Computed values

- In4Se3S (space group P3m1): PBE+D3(BJ) average volume per atom 28.2 Å3/atom
- tungsten mononitride (space group #194): DFT (PBEsol) average volume per atom 9.9 Å3/atom [observed: WN (P-6m2): volume 10.23 Å³/atom (diffraction)]
- Ga5AlAs6 (gallium aluminum arsenide) (space group #8), ε_biax = -0.5% in the (001) plane: GFN1-xTB (tight binding) average volume per atom 23.5 Å3/atom
- ordered AlP0.75As0.25 (space group #115), ε_biax = +2.25% in the (001) plane: DFT (PBE) average volume per atom 22.0 Å3/atom
- CsRbSn2Br6 (cesium rubidium tin bromide) (space group #123), ε_biax = +2% in the (100) plane: PET-OMat-S+D3(BJ) (machine-learned potential) average volume per atom 40.6 Å3/atom
- Cd2SnSe2Te (space group #156): rev-vdW-DF2 average volume per atom 26.0 Å3/atom
- K2TlAlBr6 (potassium thallium aluminum bromide) (space group #225): PET-OMat-S (machine-learned potential) average volume per atom 36.6 Å3/atom
- wurtzite tin monocarbide, ε_biax = -0.75% in the (0001) plane: DFT (PBEsol) average volume per atom 15.8 Å3/atom